Task: estimate the r2SCAN result for α-SrCN<sub>2</sub>.
Answer: volume 16.7 Å³/atom
As measured, SrCN2 (R-3m) has a volume of 17.12 Å³/atom (293 K, diffraction).

Task: estimate the r2SCAN result for the (001) surface of PrTiN2 (space group Pmmn).
Answer: surface formation energy 1.43 J/m²

Q: What does r²SCAN+U give for BaNd2NiO5 (space group Immm)?
A: The volume is 14.9 Å³/atom.
In experiments on it, the volume is 14.70 Å³/atom (diffraction).

Task: estimate the HSE06 result for Cd<sub>5</sub>OS<sub>4</sub> (space group P2<sub>1</sub>, No. 4).
Answer: calculated E<sub>gap</sub> 1.91 eV

Task: estimate the r2SCAN result for Sr<sub>2</sub>AuIn<sub>5</sub> (space group Cmcm, No. 63).
Answer: volume 28.2 Å³/atom

Q: What does PBEsol+DMFT at 600 K with a fixed double counting, paramagnetic give for D0a NbNi<sub>3</sub>?
A: The gap in the paramagnetic DMFT spectral function is 0.0 eV, the DMFT mass enhancement is 1.30, the DMFT Sommerfeld coefficient per mole of formula units is 7.6 mJ/(mol K²), the largest DMFT instantaneous local moment m<sub>inst</sub> along the spin quantisation axis is 1.74 μ_B and the largest persistent on-site moment along one axis in the paramagnetic DMFT solution is 0.10 μ_B.

Q: What does r²SCAN+rVV10 give for the (20-21) CaCd<sub>2</sub>As<sub>2</sub> surface (space group P-3m1, No. 164)?
A: The surface formation energy is 0.77 J/m².

Task: estimate the r²SCAN+rVV10 result for Ag<sub>2</sub>BeSiTe<sub>4</sub> (space group I-4, No. 82).
Answer: net magnetization 0.00 μB per atom

Q: What does r2SCAN give for SmHO (space group F-43m, No. 216)?
A: The volume is 13.4 Å³/atom.

Task: estimate the r2SCAN result for Nb5As4 (space group I4/m).
Answer: shear modulus 67 GPa and Young's modulus 169 GPa

Q: What does r2SCAN give for Sr<sub>2</sub>Ge (space group Fm-3m, No. 225)?
A: The net magnetization is 0.00 μB per atom.

Q: What does r2SCAN give for IrSbTe (space group P2<sub>1</sub>3, No. 198)?
A: The mass density is 10.94 g/cm^3, the formation energy with respect to competing phases is -89 meV per atom and the cohesive energy is 4.46 eV per atom.
As measured, IrSbTe (P213) has a density of 11.2 g/cm³ (pyrite type, 298 K, ordered, X-ray density).

Task: estimate the r²SCAN+rVV10 result for the (103) Y<sub>2</sub>SeS<sub>2</sub> surface (space group Immm, No. 71).
Answer: surface formation energy 0.69 J/m²

Q: What does r2SCAN give for the (111) surface of RbBi2 (space group Fd-3m)?
A: The work function is 2.41 eV.

Q: What does vdW-DF-cx give for trigonal GeSb<sub>4</sub>Te<sub>7</sub>?
A: The net magnetization is 0.00 μB per atom.

Task: estimate the rev-vdW-DF2 result for C<sub>2</sub>Cl<sub>4</sub>F<sub>2</sub> (space group C2/m, No. 12).
Answer: mass density 2.17 g/cm^3 and formation energy with respect to competing phases 42 meV per atom

Q: What does r2SCAN give for MgBeSi<sub>2</sub>N<sub>4</sub> (space group I-4, No. 82)?
A: The shear modulus is 134 GPa and the Young's modulus is 331 GPa.

Q: What does r²SCAN+rVV10 give for the (120) AgInI<sub>4</sub> surface (space group P2/c, No. 13)?
A: The surface formation energy is 0.23 J/m².

Task: estimate the r2SCAN result for the (012) NbNiGe surface (space group Pnma, No. 62) (NM calculation).
Answer: surface formation energy 2.20 J/m²

Q: What does r2SCAN give for ordered Sr<sub>0.5</sub>Ca<sub>0.5</sub>ClF (space group P4/nmm, No. 129)?
A: The ΔE<sub>f</sub> is -3.55 eV per atom.

Task: estimate the r2SCAN result for Sc<sub>2</sub>Fe<sub>3</sub>Ir (space group P6<sub>3</sub>/mmc, No. 194).
Answer: compression modulus 128 GPa

Task: estimate the r2SCAN result for Nb<sub>5</sub>Cu<sub>4</sub>Si<sub>4</sub> (space group I4/m, No. 87).
Answer: compression modulus 194 GPa

Q: What does r2SCAN give for YSc<sub>2</sub>O<sub>4</sub> (space group Cmcm, No. 63)?
A: The net magnetization is 0.00 μB per atom.

Task: estimate the r2SCAN result for TiVO<sub>3</sub> (space group R-3, No. 148).
Answer: largest site-resolved magnetic moment 1.86 μ_B, saturation magnetization 0.00 T and energy gain of the FM state over the most stable alternative spin configuration -286 meV per magnetic atom